{"compound": "AgCoV", "space_group": "Imm2, no. 44", "system": "ε_biax = +1.5% in the (001) plane", "method": "DFT (PBE)", "remark": "doubtful", "lattice constant a [Å]": 3.011, "lattice parameter b [Å]": 3.164, "length of lattice vector c [Å]": 8.877, "volumetric mass density [g cm⁻³]": 8.551, "average nearest-neighbor distance ⟨dNN⟩ [Å]": 2.505, "shortest bond length from Co to its first coordination sphere [Å]": 2.405}
{"compound": "Hf3ZrO8", "space_group": "P-4m2", "system": "-0.8% biaxial strain in the (110) plane", "method": "DFT-LDA", "lattice constant a [Å]": 3.528, "length of lattice vector c [Å]": 10.09, "volumetric mass density [g cm⁻³]": 9.982, "average nearest-neighbor distance ⟨dNN⟩ [Å]": 2.058, "shortest bond length from Hf to its first coordination sphere [Å]": 2.055, "longest Hf–neighbour distance in the first coordination sphere [Å]": 2.289}
{"compound": "PtSn₃S₇Se", "space_group": "R3m, no. 160", "method": "DFT (PBEsol)", "lattice constant a [Å]": 7.387, "length of lattice vector c [Å]": 17.53, "volumetric mass density [g cm⁻³]": 5.138, "average nearest-neighbor distance ⟨dNN⟩ [Å]": 2.473, "shortest bond length from Pt to its first coordination sphere [Å]": 2.383, "longest Pt–neighbour distance in the first coordination sphere [Å]": 2.388}
{"compound": "GeSi2O6", "space_group": "C222", "system": "+1.2% biaxial strain in the (100) plane", "method": "DFT (r2SCAN)", "lattice constant a [Å]": 5.058, "lattice parameter b [Å]": 9.124, "length of lattice vector c [Å]": 5.717, "volumetric mass density [g cm⁻³]": 2.829, "average nearest-neighbor distance ⟨dNN⟩ [Å]": 1.625, "shortest bond length from O to its first coordination sphere [Å]": 1.608}
{"compound": "D023 Al₃Hf", "system": "under 5 GPa", "method": "DFT (r2SCAN)", "lattice constant a [Å]": 3.922, "length of lattice vector c [Å]": 16.81, "volumetric mass density [g cm⁻³]": 6.662, "average nearest-neighbor distance ⟨dNN⟩ [Å]": 2.774, "shortest bond length from Hf to its first coordination sphere [Å]": 2.775, "longest Hf–neighbour distance in the first coordination sphere [Å]": 2.942, "experimental value": "Al3Hf (I4/mmm) at ambient pressure: density = 6.31 g/cm³ (X-ray); Al3Hf (ZrAl3 type, I4/mmm) at ambient pressure: a = 3.989, c = 17.156 Å"}
{"compound": "In₈CuAu", "space_group": "C222, no. 21", "system": "ε_biax = -1.5% in the (001) plane", "method": "DFT (PBEsol)", "lattice constant a [Å]": 6.099, "lattice parameter b [Å]": 11.75, "length of lattice vector c [Å]": 6.378, "volumetric mass density [g cm⁻³]": 8.565, "average nearest-neighbor distance ⟨dNN⟩ [Å]": 2.718, "shortest bond length from Cu to its first coordination sphere [Å]": 2.692}
{"compound": "Pb2ZrTiO6", "space_group": "Amm2", "method": "DFT (PBEsol)", "lattice constant a [Å]": 4.016, "lattice parameter b [Å]": 8.001, "length of lattice vector c [Å]": 8.386, "volumetric mass density [g cm⁻³]": 8.005, "average nearest-neighbor distance ⟨dNN⟩ [Å]": 2.035, "shortest bond length from Pb to its first coordination sphere [Å]": 2.439}
{"compound": "TiZrSrBaO₆", "space_group": "Pmmm, no. 47", "method": "DFT-LDA", "lattice constant a [Å]": 4.042, "lattice parameter b [Å]": 5.668, "length of lattice vector c [Å]": 5.675, "volumetric mass density [g cm⁻³]": 5.875, "average nearest-neighbor distance ⟨dNN⟩ [Å]": 2.142}
{"compound": "Ni2Si", "space_group": "Pnma", "system": "+0.5% uniaxial strain along [001]", "method": "DFT (PBEsol)", "lattice constant a [Å]": 4.904, "lattice parameter b [Å]": 3.695, "length of lattice vector c [Å]": 7.043, "volumetric mass density [g cm⁻³]": 7.571, "average nearest-neighbor distance ⟨dNN⟩ [Å]": 2.301, "shortest bond length from Ni to its first coordination sphere [Å]": 2.294, "experimental value": "Ni2Si (orthorhombic Pnma): a = 4.992 Å (Pnma setting, diffraction, on the paper's own axes); unstrained Ni2Si (Pnma): density = 7.4 g/cm³ (300 K)"}
{"compound": "Ga₂Fe₄Ho₃Si₂", "space_group": "Immm, no. 71", "method": "DFT (PBE)", "lattice constant a [Å]": 4.241, "lattice parameter b [Å]": 6.533, "length of lattice vector c [Å]": 13.46}
{"compound": "D022 Al₃Ti", "space_group": "I4/mmm, no. 139", "system": "ε_biax = -3% in the (001) plane", "method": "DFT (PBEsol)", "lattice constant a [Å]": 3.706, "length of lattice vector c [Å]": 8.661, "volumetric mass density [g cm⁻³]": 3.596, "average nearest-neighbor distance ⟨dNN⟩ [Å]": 2.621, "shortest bond length from Al to its first coordination sphere [Å]": 2.621, "longest Al–neighbour distance in the first coordination sphere [Å]": 2.850, "experimental value": "unstrained Al3Ti (D0_22, I4/mmm): a = 3.846, c = 8.594 Å; unstrained Al3Ti (I4/mmm): density = 3.371 g/cm³ (X-ray density)"}
{"compound": "NaCr3Ni2O8", "space_group": "Cm", "method": "PBE+U", "lattice constant a [Å]": 10.44, "lattice parameter b [Å]": 5.971, "length of lattice vector c [Å]": 6.144, "β (conventional cell) [°]": 125.9}
{"compound": "Pt₅PdGe₃", "space_group": "Amm2, no. 38", "system": "under 8 GPa", "method": "DFT (PBEsol)", "lattice constant a [Å]": 3.461, "lattice parameter b [Å]": 11.48, "length of lattice vector c [Å]": 6.629, "volumetric mass density [g cm⁻³]": 16.39, "average nearest-neighbor distance ⟨dNN⟩ [Å]": 2.480, "shortest bond length from Ge to its first coordination sphere [Å]": 2.423}
{"compound": "Si", "space_group": "Pm-3m", "system": "at 10 GPa", "method": "DFT (PBE)", "lattice constant a [Å]": 2.465, "volumetric mass density [g cm⁻³]": 3.112, "average nearest-neighbor distance ⟨dNN⟩ [Å]": 2.465, "shortest distance between silicon and a neighbouring atom [Å]": 2.465, "experimental value": "Si (diamond type, Fd-3m) at ambient pressure: density = 2.33 g/cm³"}
{"compound": "InAgLa₂Sb₄", "space_group": "P-4m2, no. 115", "method": "DFT (PBE)", "lattice constant a [Å]": 4.470, "length of lattice vector c [Å]": 11.27, "volumetric mass density [g cm⁻³]": 7.284, "average nearest-neighbor distance ⟨dNN⟩ [Å]": 3.173}
{"compound": "InBC", "space_group": "P6₃/mmc, no. 194", "method": "DFT (r2SCAN)", "lattice constant a [Å]": 2.837, "length of lattice vector c [Å]": 10.62, "volumetric mass density [g cm⁻³]": 6.173, "average nearest-neighbor distance ⟨dNN⟩ [Å]": 2.038}